Simulation summary

MgZnO2 [P-3m1], at 20 GPa by DFT (r2SCAN) -> volume 8.7 Å³ per atom
tetragonal Ga$_{5}$P$_{2}$As$_{3}$ [I$\bar{4}$m2], in the In$_{5}$P$_{2}$As$_{3}$ lattice by PBE0 -> calculated band gap 0.44 eV [measured: unstrained GaAs0.6P0.4 (alloy, F-43m): band gap 1.91 eV (300 K)]
Ta2TiN3 [Cm] by DFT-PBEsol -> volume 10.3 Å³ per atom
La3Te2S [P-3m1] by DFT (LDA) -> energy of formation -1.84 eV per atom